Computed values

CuSiO3 (copper(II) metasilicate) in #51, +3% uniaxial strain along [010], other dimensions held by LC-ωPBE (remark: not the ground state) => net magnetization 0.20 μB per atom
Pb2CaS3 in P-3m1 by LDA => calculated minimum direct band gap 0.870 eV
WPd2In in #123 by HSE06 (remark: doubtful) => average Fermi velocity 5.736 10⁵ m/s
AgCu2SbTe4 in #121 by SevenNet-l3i5 (machine-learned potential) => B0 43 GPa
SiGe2P3 in P-1 by rVV10 => formation enthalpy -0.04 eV atom⁻¹
A15 Cr3Pt in Pm-3n by PBEsol => lowest zone-center optical phonon frequency (negative if imaginary) 86.55 cm-1
Zr4PdZn in #123 by HSE06 => calculated E_gap 0.00 eV
MnInAl2 in #139 by PBEsol => volume per atom 15.6 Å³/atom
PbSn5Te6 in #12 by r2SCAN => calculated minimum direct band gap 0.253 eV
YAlWO6 in #149 by PET-OMAD-S+D3(BJ) (machine-learned potential) => modulus of rigidity (Hill average) 77.66 GPa, Young's modulus (Voigt–Reuss–Hill average) 201.5 GPa, elastic stiffness constant C11 314.5 GPa, elastic stiffness constant C12 135.1 GPa, elastic stiffness constant C13 109.0 GPa, elastic stiffness constant C33 202.3 GPa
hexagonal cadmium(II) selenide, -1.5% uniaxial strain along [11-20] by WC => volume per atom 28.6 Å³/atom [experimental value: unstrained CdSe (P63mc): volume = 28.05 Å³/atom (diffraction)]
Ru2Al3 in #139, +2% uniaxial strain along [100], other dimensions held by PBEsol => lowest zone-center optical phonon frequency (negative if imaginary) 139.0 cm-1